Computed values

Compound  Symmetry  expt.  Theory  Result
Ru2Ge3  P-4c2  a = 5.67, c = 9.184 Å (diffraction)  PBE0  lattice parameter a 5.705 Å; c-axis lattice parameter 9.227 Å
NbIr  P4/mmm  volume = 15.67 Å³/atom (diffraction)  r2SCANh  volume per atom 16 Å³/atom